Calculated properties

| Compound | Symmetry | System | observed | Theory | Remark | Result |
|---|---|---|---|---|---|---|
| AuPt<sub>2</sub>Y<sub>2</sub> | #71 | - | - | PET-OMat-S (machine-learned potential) | - | formation energy from the elements -1.09 eV atom⁻¹ |
| LaSr<sub>2</sub>NaS<sub>4</sub> | #10 | - | - | hybrid DFT (HSE06) | - | volume 26.3 A^3/atom |
| ceria (cerium dioxide) | - | - | volume 13.20 Å³/atom (diffraction) | DFT (r2SCAN) | - | volume 13.4 A^3/atom |
| La<sub>2</sub>Cs<sub>2</sub>SSe<sub>3</sub> | #156 | +1.5% biaxial strain in the (0001) plane, other dimensions held | - | WC | - | strain energy E<sub>s</sub> 4.090 meV/atom; average in-plane normal stress (+ tensile, − compressive) 1.251 GPa |
| H<sub>3</sub>OI | #160 | on the lattice of H3OBr | - | HSE06+D3 | - | lowest q = 0 optical phonon frequency ν<sub>opt</sub> (minus sign if imaginary) 190.2 1/cm |
| AlNi<sub>2</sub>Er<sub>2</sub> | #71 | - | - | SevenNet-l3i5 (machine-learned potential) | - | formation energy from the elements -0.60 eV atom⁻¹ |
| chalcopyrite copper indium sulfide | #122 | -3% biaxial strain in the (100) plane, other dimensions held | - | PET-MAD-S 1.6 (machine-learned potential) | - | strain energy E<sub>s</sub> 19.02 meV/atom; average in-plane normal stress (+ tensile, − compressive) -5.155 GPa |
| WCu<sub>2</sub>MgO<sub>6</sub> | #146 | - | - | DFT-PBEsol | - | C44 50.66 GPa; largest local magnetic moment (spin contribution) 0.658 μ_B; polycrystalline Poisson's ratio ν (Hill average) 0.341; speed of sound (longitudinal, polycrystalline) 5.662 km s⁻¹; transverse elastic wave velocity in the polycrystal 2.778 km s⁻¹; Debye temperature from elastic constants 423.6 K |
| iron dioxide (FeO<sub>2</sub>) | #102 | - | - | DFT-PBEsol | - | net magnetic moment μ 0.00 Bohr magnetons per atom |
| GaNiCuBa | #160 | - | - | DFT (r2SCAN) | - | D<sub>calc</sub> 6.239 g/cm^3; average distance from each atom to its closest neighbor 2.612 Å; a-axis lattice constant 4.218 Å; c-axis length 17.06 Å; average of the 6 shortest interatomic distances from the Cu site 2.457 Å |
| HfZrW2V4Ge4 | I4mm | - | - | HISS | - | calculated bandgap 0.00 eV |
| YNa<sub>2</sub>SbO<sub>4</sub> | #10 | - | - | SevenNet-l3i5 (machine-learned potential) | without LO-TO splitting | top zone-centre optical mode 469 1/cm |
| fcc palladium | - | +1.6% uniaxial strain along [111] | unstrained Pd (Fm-3m): plasma energy 6.5 eV (crystalline, Drude range up to 0.16 eV, damping 0.16 eV, optical), plasma energy 6.5 eV (crystalline, Drude fit), plasma energy 5.46 eV (Drude fit by eye to infrared optical constants) | rSCAN | - | N(E) within ~0.2 eV of E<sub>F</sub> 2.153 states/eV per atom; average band velocity magnitude at E<sub>F</sub> 2.929 10⁵ m/s; free-carrier plasma energy averaged over all directions 7.336 eV; basal-plane Drude plasma energy ħω_p 7.477 eV; c-axis unscreened plasma energy 7.044 eV; direction-averaged ρλ 4.426 10⁻¹⁶ Ω m² |
| Pd<sub>3</sub>W | #194 | - | - | r2SCAN+rVV10 | - | N(E) within ~0.2 eV of E<sub>F</sub> 0.714 states/eV per atom |
| perovskite bismuth indate | #33 | +1% biaxial strain in the (010) plane | - | DFT-PBEsol | - | calculated bandgap 2.83 eV |
| AgBS<sub>2</sub> | #122 | - | - | DFT-PBEsol | without LO-TO splitting | top zone-centre optical mode 650 1/cm |
| RuIr<sub>2</sub> | #71 | - | - | PBEsol+DMFT | - | largest long-lived d-shell local moment in the paramagnetic state 0.122 μ_B; instantaneous d-shell moment (maximum over sites) 1.572 μ_B; QP mass enhancement 1.075 |
| cubic AlNaCs<sub>2</sub>F<sub>6</sub> | - | +1% biaxial strain in the (001) plane | - | DFT-PBEsol | - | strain energy E<sub>s</sub> 0.443 meV/atom; average in-plane normal stress (+ tensile, − compressive) 0.444 GPa |
| CuGeBi | #216 | - | - | PET-OMat-S (machine-learned potential) | without LO-TO splitting | top zone-centre optical mode 124 1/cm |
| In<sub>2</sub>Sc<sub>3</sub>Y<sub>2</sub>N<sub>7</sub> | #160 | - | - | r2SCAN+D3(BJ)+SOC | doubtful: it includes the strain energy of another functional's geometry | formation energy from the elements -1.52 eV atom⁻¹ |
| CaSrBr<sub>4</sub> | #65 | on the lattice of SrCaCl4 | - | DFT (LDA) | - | calculated bandgap 4.26 eV |
| GeSi2C2Sn | I-4m2 | - | - | DFT (r2SCAN) | - | B<sub>0</sub> 130 GPa |
| GaIr<sub>2</sub>YCa | #44 | - | - | hybrid DFT (HSE06) | - | B<sub>0</sub> 115 GPa |
| Nb<sub>3</sub>TaN<sub>4</sub>O<sub>4</sub> | #1 | - | - | DFT-PBEsol | - | largest normal-mode wavenumber at the simulation cell's Brillouin-zone center 804.2 1/cm; E<sub>mix</sub> (ref. TaNO and NbNO, both P21/c) 0.097 meV/atom |